First-principles data

## hexagonal MnHfP [P-62m, #189]
GGA-PBEsol results
maximum magnetic moment on an individual atom: 1.03 μB
saturation magnetic polarisation Js: 0.06 T
unsigned degree of spin polarisation at EF: 0.0 %
energy of the lowest non-ferromagnetic order relative to the ferromagnetic state: -31 meV per magnetic atom
measured: MnHfP (orthorhombic TiNiSi-type, Pnma): saturation moment per atom = 0.6667 μB (2 K, magnetometry)

## rhombohedral MnPbF6 [R-3m, #166]
r²SCAN results
maximum magnetic moment on an individual atom: 2.43 μB
saturation magnetic polarisation Js: 0.00 T
energy of the lowest non-ferromagnetic order relative to the ferromagnetic state: -2 meV per magnetic atom

## rhombohedral Np2Ce3O10 [R-3m, #166]
r²SCAN results
remark: the magnetic order is undecided
maximum magnetic moment on an individual atom: 2.59 μB
saturation magnetic polarisation Js: 0.35 T
energy of the lowest non-ferromagnetic order relative to the ferromagnetic state: 0.0 meV per magnetic atom

## orthorhombic FeMn2K2S4 [C222, #21]
GGA-PBE results
maximum magnetic moment on an individual atom: 3.52 μB
saturation magnetic polarisation Js: 0.00 T